DFT results

B3 Ru2 in P6₃/mmc / DFT (PBEsol) / DOS near EF (about ±0.2 eV): 0.200 states/eV per atom
C₁₁H₂₀N₂S₃ in P1 / rVV10 / calculated minimum direct band gap: 2.257 eV
Cu7 Rh1 in Fm3̄m / DFT (PBEsol) / DOS near EF (about ±0.2 eV): 0.462 states/eV per atom
MnLi2SiTe4 in I-42m, on the lattice of MgLi2SiTe4 / DFT (PBEsol) / bulk elastic modulus: 27 GPa
Al1 Co1 Sr2 in R3m / PBEsol+DMFT / largest screened d-shell local moment in the paramagnetic phase: 0.216 μ_B / maximum instantaneous local moment of a d shell: 1.353 μ_B / ratio of the quasiparticle effective mass to the band mass: 1.220
B1 Ru4 U1 in P6/mmm / DFT (PBEsol) / volume per atom: 14.4 Å3/atom
HfTa2AlC3 in R3m / PET-OMat-S (machine-learned potential) / volume per atom: 12.5 Å3/atom
O8 Sr6 Ta1 in Fm3̄m / DFT (r2SCAN) / DOS near EF (about ±0.4 eV): 0.289 states/eV per atom
Lu1 N2 Nb1 in P6₃/mmc / DFT (r2SCAN) / electron effective mass: 0.33 m_0
Al4 Co1 Cu1 in C2/m / BEEF-vdW / volume per atom: 13.8 Å3/atom
Pt2Co5Cu in Cmmm / DFT (LDA) / formation energy from the elements: 0.01 eV atom⁻¹
Ag4 Co1 in Ibam / PET-OMat-S (machine-learned potential) / volume per atom: 16.9 Å3/atom
In1 Sc1 Te2 in P3̄m1 / WC / DOS near EF (about ±0.2 eV): 0.160 states/eV per atom / average Fermi velocity: 5.450 10⁵ m/s / shear modulus (VRH average): 19.66 GPa / E_Hill: 50.21 GPa / second-order elastic constant C11: 60.04 GPa / second-order elastic constant C12: 24.25 GPa
C34H28N4 in C2/m, at 3 GPa / HSE06+D3(BJ) / volume per atom: 8.3 Å3/atom [observed: C34H28N4 (C2/m) at ambient pressure: volume 10.25 Å³/atom (296 K, diffraction)]
Ni2PdSn2 in P3m1 / PET-OMat-S (machine-learned potential) / frequency of the lowest Γ-point optical mode (negative values denote imaginary frequencies): 90.60 cm^-1
cesium silver antimony chloride double perovskite in Fm3̄m / DFT (PBEsol) (remark: without LO-TO splitting) / ω_max(Γ): 269 cm^-1 [observed: highest zone-centre phonon 288 cm⁻¹ (powder, Raman)]
Ga2 In1 Se2 Te1 in P3m1, (0001) in-plane biaxial strain of +2%, no out-of-plane cell relaxation / mBEEF / calculated E_gap: 0.43 eV
Pt1 Ta8 in I4/mmm / SCAN+rVV10 (remark: doubtful: it includes the strain energy of another functional's geometry) / formation energy from the elements: -0.24 eV atom⁻¹
silver tetrachloroaurate (AgAuCl₄) in C2/m / r2SCAN+D3(BJ) / volumetric mass density: 4.838 g cm⁻³ / mean nearest-neighbour distance: 2.356 Å / a: 7.421 Å / length of lattice vector c: 7.415 Å / β (conventional cell): 119.6 ° / Cl-site bond length averaged over the 2 nearest neighbours: 2.474 Å
MgLi2SiS4 in Aem2 / vdW-DF3-opt1 / calculated E_gap: 0.00 eV
C4H10Br2CuN10 in P-1, at 8 GPa / HSEsol / net spin moment: 0.04 μ_B/atom
Al2 O5 Si1 in Pnnm / DFT (r2SCAN) / hole effective mass (harmonic mean over directions): 3.191 m_0
zircon-type lanthanum vanadate, uniaxial [100] strain of -1% / hybrid DFT (HSE06) / calculated E_gap: 4.51 eV [observed: unstrained LaVO4 (monoclinic monazite, P21/c): band gap 3.5 eV (powder)]
Cd3 S1 Se3 Sn1 in I4mm / DFT (PBEsol) / reflectance at 589 nm: 39.20 % / 589 nm refractive index: 3.298 / Im(ñ) at 589 nm: 1.796 / 193 nm refractive index: 1.186 / Im(ñ) at 193 nm: 1.810